1. GaIn4As3Sb2 [#44]: BEEF-vdW electronic DOS in a window of about ±0.2 eV centered on the Fermi energy 0.554 states/eV per atom
2. ZnAl5 [#51]: r²SCAN-L electronic DOS in a window of about ±0.4 eV centered on the Fermi energy 0.370 states/eV per atom
3. Na2OsCl6 [R-3], -1.5% biaxial strain in the (0001) plane: PBEsol+SOC magnetization M 0.2 μ_B/atom
4. RbGeCl3 [Amm2]: HSE (remark: doubtful: two programs disagree under PBEsol) calculated band gap Eg 2.0 eV; vs observed: RbGeCl3 (P21/m): optical gap = 3.9 eV (powder, UV-visible absorption edge)
5. C2ZnN2Se2 [#14]: r²SCAN+D3(BJ) harmonic mean of the directional hole effective masses 1.607 m_e
6. Mg2AgGaTe3Se [Cm]: HSE calculated smallest valence-to-conduction band gap at the same k-point 2.156 eV, harmonic mean of the directional hole effective masses 0.424 m_e
7. NbCo3Ge2 [P63/mmc]: LDA magnetization M 0.0 μ_B/atom
8. calcium iridate [#182], (0001) biaxial strain, ε = +1.5%: GGA-PBEsol electronic DOS in a window of about ±0.2 eV centered on the Fermi energy 0.550 states/eV per atom, avg. in-plane stress (+ = tension) 2.656 GPa
9. Ni3CoY2Si4 [#115], (100) biaxial strain, ε = +0.5%: PBEsol+DMFT maximum long-time d-shell magnetic moment in the paramagnetic phase 0.333 μ_B, maximum instantaneous local moment of a d shell 1.421 μ_B, m*/m_band 1.287
10. Al5Ni4Ru [#123]: SevenNet-l3i5 (machine-learned potential) elastic constant C44 60.48 GPa, polycrystalline Poisson's ratio ν (Hill average) 0.367, longitudinal sound speed in the polycrystalline material 5.993 km/s, transverse acoustic velocity vT in polycrystalline form 2.744 km/s, elastic Debye temperature θD 397.1 K
11. PdTi2ZrSi4 [#6], under biaxial strain of +2.4% in the (010) plane, other dimensions fixed: LAK electronic DOS in a window of about ±0.2 eV centered on the Fermi energy 0.417 states/eV per atom
12. Al2Ca [#166]: LAK average volume per atom 24 Å^3/atom; vs observed: Al2Ca (Fd-3m): volume = 21.49 Å³/atom (diffraction)
13. MnGeCl4 [C2/m]: rVV10 average volume per atom 24 Å^3/atom
14. GaCs2H4F [#123]: GGA-PBEsol average volume per atom 20 Å^3/atom
15. AgCo2Mg6 [#164]: GGA-PBEsol magnetization M 0.1 μ_B/atom
16. Ga2Ti [#65]: GGA-PBEsol formation energy per atom -0.5 eV atom⁻¹
17. Zn3CdGa2N2O4 [P1], +1.5% uniaxial strain along [100]: GLLB-SC electron effective mass m* 0.19 m_e
18. AlSrO3 [#221]: BEEF-vdW average volume per atom 11 Å^3/atom
19. TiSnO3 [#38]: MACE-MPA-0 (machine-learned potential) formation energy per atom -2.4 eV atom⁻¹
20. AlGa6N3As4 [#44]: optPBE-vdW calculated band gap Eg 0.0 eV
21. TaNbRh6 [P4/mmm], -3% biaxial strain in the (001) plane: GGA-PBEsol calculated band gap Eg 0.0 eV
22. C10H6N4O4 [#69]: r²SCAN (remark: doubtful: it includes the strain energy of another functional's geometry) formation energy per atom -0.4 eV atom⁻¹
23. vanadium monoselenide [#194], under uniaxial strain of +1.6% in the [1-100] direction: GGA-PBEsol (remark: not the ground state) electronic DOS in a window of about ±0.2 eV centered on the Fermi energy 0.928 states/eV per atom, average band velocity magnitude at EF 2.216 10⁵ m/s, degree of spin polarisation around EF 44.62 %, maximum spin magnetic moment on a single atom 1.740 μ_B, E(ε) − E(0) 0.693 meV/atom, tension-positive uniaxial stress 1.132 GPa
24. Rh2CoPb [I4/mmm], +1.5% shear strain between [001] and [100]: PBEsol+DMFT calculated band gap Eg 0.0 eV
25. beta-As2Te3 [R-3m], +1.6% uniaxial strain along [0001]: r²SCAN+D3(BJ) average volume per atom 28 Å^3/atom; vs observed: unstrained As2Te3 (C2/m): volume = 28.45 Å³/atom (diffraction)
26. NbO2 [Pa-3]: HSE (remark: doubtful: it includes the strain energy of another functional's geometry) formation energy per atom -2.4 eV atom⁻¹; vs observed: NbO2 (I41/a): formation enthalpy = -796.2 kJ/mol (298 K)
27. CoAu4Ni2Cu [P4mm]: HSE (remark: doubtful: the cell isn't fully relaxed) electronic DOS in a window of about ±0.2 eV centered on the Fermi energy 0.437 states/eV per atom, degree of spin polarisation around EF -46.73 %, maximum spin magnetic moment on a single atom 2.471 μ_B
28. HfFe2Al [Fm-3m], +2% uniaxial strain along [110]: LDA (remark: doubtful: the smearing may have much effect on the result) magnetization M 0.2 μ_B/atom
29. Ti2Si2CrC5 [#156]: r²SCAN formation energy per atom -0.1 eV atom⁻¹
30. Cd3NiTi8 [#123]: PET-OMat-S (machine-learned potential) formation energy per atom -0.1 eV atom⁻¹
31. SnMnTl2Te4 [#121], (001) biaxial strain, ε = -2%: GGA-PBEsol magnetization M 0.0 μ_B/atom
32. Fe6GaSn [P-6m2]: revTPSS calculated band gap Eg 0.0 eV